Computed values

* ordered ScIn₀.₅Ga₀.₅O₃ in R3, no. 146, +3% uniaxial strain along [1-100], other dimensions held: PBEsol electron band mass 0.42 m_e
* ordered Ba₀.₈Sr₀.₂ZrO₃ in Cmmm, no. 65, +0.75% biaxial strain in the (001) plane: PBE volume 15.2 Å3/atom
* Hf₂Sn₂PtS₁₀ in P3m1, no. 156: LDA E_form -0.99 eV per atom
* CaCuP in P63/mmc, +0.75% biaxial strain in the (0001) plane: PET-MAD-S 1.6 (machine-learned potential) volume 18.5 Å3/atom
* ordered Hf₀.₅Zr₀.₅SiO₄ in I4̄m2, no. 119, +0.5% biaxial strain in the (110) plane: PBEsol calculated band gap Eg 4.42 eV
* Ti₆CN₅ in P2/m, no. 10, +3.38% shear strain between [010] and [100]: PBE DOS near EF (about ±0.4 eV) 0.381 states/eV per atom
* HfSnTe4, sheet: LDA (remark: doubtful) DOS near EF (about ±0.2 eV) 0.346 states/eV per atom
* KLiNb2O6 in R3: SevenNet-0+D3(BJ) (machine-learned potential) elastic stiffness coefficient c11 135.4 GPa, elastic stiffness coefficient c12 40.91 GPa, elastic stiffness coefficient c13 44.17 GPa, elastic stiffness coefficient c33 183.8 GPa, elastic stiffness coefficient c44 -0.31 GPa
* Th₂N₂Te in I4/mmm, no. 139: LDA volume 21.0 Å3/atom [experiment: volume = 21.81 Å³/atom (diffraction)]
* ScVSi₂ in Pmma, no. 51, at 7.5 GPa: PBE distance from V to its farthest first-shell neighbor 2.575 Å, (V − V0)/V0 -5.626 %
* AgCuAuSn in F4̄3m, no. 216: MACE-MPA-0 (machine-learned potential) lowest zone-center optical phonon frequency (negative if imaginary) 78.93 cm-1
* cubic AgTaO₃, -3% biaxial strain in the (001) plane, other dimensions held: HSE06@PBE calculated minimum direct band gap 4.063 eV
* ordered PtCd₀.₅Zn₀.₅ in P4/mmm, no. 123: PET-OMAD-S (machine-learned potential) lowest zone-center optical phonon frequency (negative if imaginary) 73.28 cm-1
* SnSi2 in I-4m2, -1.6% biaxial strain in the (110) plane: LDA (remark: without LO-TO splitting) ω_max(Γ) 453 cm-1
* Pt₂CuIn in P4/mmm, no. 123: PBEsol volume 15.2 Å3/atom
* cubic perovskite CsGeBr₃: r²SCAN unit-cell parameter a 5.531 Å, ρ_calc 4.369 g/cm3, average nearest-neighbor distance 2.995 Å
* Hf2ZrMoN4 in P4mm: PBE DOS near EF (about ±0.2 eV) 0.477 states/eV per atom
* LiPF₄ in P4̄3m, no. 215: HSE06@PBE calculated band gap Eg 4.62 eV
* Li in Fm-3m, +2% biaxial strain in the (111) plane: PBE calculated band gap Eg 0.00 eV [experiment: unstrained Li (phase not stated): band gap = 0 eV (a metal, no gap)]
* baddeleyite-type HfO₂, -1% biaxial strain in the (001) plane: PBEsol calculated minimum direct band gap 4.030 eV [experiment: unstrained HfO2 (monoclinic, P21/c): smallest direct gap = 5.61 eV (powder, 300 K, diffuse reflectance)]
* InP: HSE06 calculated minimum direct band gap 1.461 eV [experiment: band gap = 1.35 eV (cubic (-43m))]
* wurtzite ZnS in P63mc, -3% uniaxial strain along [11-20]: Stillinger-Weber (force field) elastic strain energy 4.908 meV atom⁻¹, σ (uniaxial, tension positive) -3.133 GPa
* ordered GaP₀.₆As₀.₄ in R3m, no. 160: PET-OMat-S (machine-learned potential) Hill shear modulus 44.27 GPa, VRH-averaged elastic modulus E 109.1 GPa, polycrystalline Poisson's ratio ν (Hill average) 0.232, estimated Vickers hardness (empirical correlation) 6.684 GPa, polycrystalline longitudinal sound velocity 5.332 km/s, polycrystalline transverse sound velocity 3.149 km/s
* MgLu₂O₄ in I4/mmm, no. 139: MACE-MPA-0 (machine-learned potential) volume 11.5 Å3/atom